In the lab, unstrained SrTiO3 (Pm-3m) shows a volume of 11.85 Å³/atom (diffraction). When cubic strontium titanate in Pm3̄m, no. 221 (+2.4% uniaxial strain along [110]) is calculated with GGA-PBEsol, the volume is 12 Å³ per atom. When inverse perovskite Ba₃PbO (-2.4% biaxial strain in the (001) plane, other dimensions held) is calculated with RPBE, the calculated band gap is 0.0 eV. When SrCd₂As₂ in P3̄m1, no. 164 (+3% uniaxial strain along [1-100]) is calculated with GGA-PBEsol, the volume is 25 Å³ per atom. When BN (F-43m) at ambient pressure is measured, the volume is 5.91 Å³/atom (diffraction). We ran optB88-vdW on c-boron nitride (at 3 GPa) and found that its volume is 6 Å³ per atom. We ran GGA-PBEsol on LaTaO4 in P2/c (-0.5% uniaxial strain along [001]) and found that its calculated smallest direct gap is 4.147 eV. Experimentally, Pt2Si (I4/mmm) has a volume of 15.49 Å³/atom (diffraction). We ran SevenNet-l3i5 (machine-learned potential) on diplatinum silicide (Pt₂Si) in Pnma, no. 62 and found that its volume is 15 Å³ per atom. We ran GGA-PBE on dicobalt carbide (Co₂C) in Pnnm, no. 58 and found that its density of states within about 0.2 eV of the Fermi level is 0.925 states/eV per atom. When HfNbTi₂O₈ in Cmm2, no. 35 is calculated with GGA-PBEsol, the energy of formation is -3.1 eV per atom. We ran PBE+D3(BJ) on LuLaTe₆ in Amm2, no. 38 (-2.4% uniaxial strain along [100]) and found that its longest distance from Lu to its first shell of neighbours is 3.283 Å and its mean transverse strain is 0.892 %. When an isolated sheet of ordered In₀.₅Ga₀.₅S is calculated with optB88-vdW (remark: doubtful), the ionization potential is 6.8 eV. When InGa₂SbBi₂ in P3m1, no. 156 (+0.75% biaxial strain in the (0001) plane) is calculated with vdW-DF-cx, the volume is 34 Å³ per atom. Experimentally, unstrained LaFe2Ge2 (I4/mmm) has a band gap of 0 eV (a metal, no gap). We ran RPBE on LaFe2Ge2 in I4/mmm (on the lattice of LaFe2Si2) and found that its calculated band gap is 0.0 eV.